First-principles data

MACE-MPA-0 (machine-learned potential) predicts that IrPt [R-3m] has a formation energy from the elements of 0.08 eV atom⁻¹.
LDA predicts that hexagonal Sn3C2Ge [P6_3mc] has a near-Fermi-level density of states (DOS, window half-width ≈ 0.4 eV) of 0.216 states/eV per atom.
PBE gives trigonal SnSi7C8 [P3m1] an average electron effective mass of 0.38 mₑ.
HSE06@PBE gives rhombohedral Y2Se3 [R-3m] a theoretical direct band gap of 3.045 eV.
PET-OMat-S+D3(BJ) (machine-learned potential) gives trigonal CuP2SbSe6 [P-31c] an average volume per atom of 23.4 Å³/atom.
PBE+D3(BJ) gives orthorhombic Sn2S3Se [Pmc2_1] (+2.4% axial strain in the [010] direction) (remark: doubtful) a mh* (harmonic average over directions) of 0.683 mₑ.
PBE gives orthorhombic ZnSiO3 [Pnma] a lowest Γ-point phonon frequency excluding acoustic modes (imaginary reported as negative) of 147.6 cm-1.
r2SCAN gives a nanosheet of GeSnSe4 an electron affinity χ of 5.53 eV.
PBE+D3(BJ) gives hexagonal AlSc2B3N6 [P-6] an average volume per atom of 11.9 Å³/atom.
PET-OMat-S (machine-learned potential) predicts that trigonal AlIn2P2As [P3m1] has a lowest Γ-point phonon frequency excluding acoustic modes (imaginary reported as negative) of 44.67 cm-1.
PBE+D3(BJ) predicts that trigonal K3ClBr2 [P3m1] (ordering with P3m1 symmetry, 12% of pairs unlike) (remark: doubtful: it includes the strain energy of another functional's geometry) has a formation energy from the elements of -1.99 eV atom⁻¹.
Experiment gives CdSe (P63mc) a volume of 28.05 Å³/atom (diffraction). PBEsol gives CdSe [Fm-3m] an average volume per atom of 22.4 Å³/atom.
r2SCAN gives tetragonal AlYLa2O6 [P4/mmm] a formation energy from the elements of -3.37 eV atom⁻¹.
MACE-MPA-0 (machine-learned potential) predicts that rhombohedral GaAl3Se6 [R3] has a formation energy from the elements of -0.67 eV atom⁻¹.
LDA predicts that a nanosheet of NbHfSeSTe2 (uniaxially strained in-plane by +2.4%, normal to a shortest lattice vector) (remark: doubtful) has a near-Fermi-level density of states (DOS, window half-width ≈ 0.2 eV) of 0.632 states/eV per atom.
HSE06@PBE predicts that rhombohedral AlGa2InO6 [R3] (ε_biax = +2% in the (0001) plane) has a theoretical bandgap energy of 3.67 eV.